Computed values

Ru2RhPt in P2/m, no. 10 was studied in SevenNet-l3i5 (machine-learned potential), where its volume equals 14 Å³ per atom.

Cs2LiInCl6 in P-3m1 (+0.75% uniaxial strain along [1-100]) was studied in r2SCAN+D3(BJ)-ATM, where its volume equals 28 Å³ per atom. Measurements on unstrained Cs2LiInCl6 (R-3m) find a volume of 28.02 Å³/atom (diffraction).

SrIn5 in P6/mmm, no. 191 was studied in SOGGA11, where its volume equals 30 Å³ per atom.

Within HSE06, Mg2Pb2SnS5 in R3m, no. 160 (+2.4% [0001] uniaxial strain) is found to have a volume of 23 Å³ per atom.

Within GGA-PBEsol, ZrTiNSe in P-6m2, no. 187 is found to have a volume of 14 Å³ per atom.

ordered Ga0.5Al0.5P in Pmc21, no. 26 was studied in LDA, where its volume equals 20 Å³ per atom.

BeCd3ZnTe5 in R3m, no. 160 was studied in GGA-PBEsol, where its volume equals 30 Å³ per atom.

Within r²SCAN, Zr2Ge in I4/mcm is found to have a volume of 20 Å³ per atom.

Within r2SCAN-L, Hf3C2O in P-3m1, no. 164 is found to have a volume of 12 Å³ per atom.

Ta4Nb3 in P6/mmm, no. 191 (ε_biax = -2.4% in the (0001) plane) was studied in r²SCAN, where its volume equals 18 Å³ per atom.

Within r2SCAN+D3(BJ), V3MoS5Se3 in P3m1, no. 156 is found to have a volume of 19 Å³ per atom.

B4N2AsP in Pm (at 1.5 GPa) was studied in SevenNet-0 (machine-learned potential) (remark: doubtful: it relaxed to a cell whose proportions differ from the given one's by over 8%), where its volume equals 9 Å³ per atom.

Within PET-OMat-S (machine-learned potential), HfAu2Cu in P4/mmm, no. 123 is found to have a volume of 17 Å³ per atom.

In4AlAs3Sb2 in Cm, no. 8 was studied in SevenNet-l3i5+D3(BJ) (machine-learned potential), where its volume equals 30 Å³ per atom.

Within r2SCAN+D3(BJ), YAlHfN2 in C2/m, no. 12 is found to have a volume of 14 Å³ per atom.

Within SCAN+rVV10, ScGaAl2N4 in P-42m, no. 111 is found to have a volume of 12 Å³ per atom.

Within HSE06, KNaPbHgCl6 in R3, no. 146 is found to have a volume of 29 Å³ per atom.

La2OCl in R-3m was studied in r²SCAN, where its volume equals 21 Å³ per atom.

AlBiSe in P21/m, no. 11 was studied in r2SCAN+D3(BJ), where its volume equals 30 Å³ per atom.

Within GGA-PBEsol, BePb3S4 in C2/m is found to have a volume of 25 Å³ per atom.

Within GGA-PBEsol, AlB2-type YSi2 (+3.6% [1-100] uniaxial strain) is found to have a volume of 19 Å³ per atom. In the lab, unstrained YSi2 (P6/mmm) shows a volume of 17.71 Å³/atom (diffraction).

Within optB86b-vdW, L12 PtPd3 in Pm-3m (-2% biaxial strain in the (001) plane) is found to have a volume of 15 Å³ per atom.

Within PBE0, Ca2Ag2SeTeF2 in P4mm, no. 99 is found to have a volume of 20 Å³ per atom.

V2Co3Ni in Cmmm (at 5 GPa) was studied in HSE06, where its volume equals 11 Å³ per atom.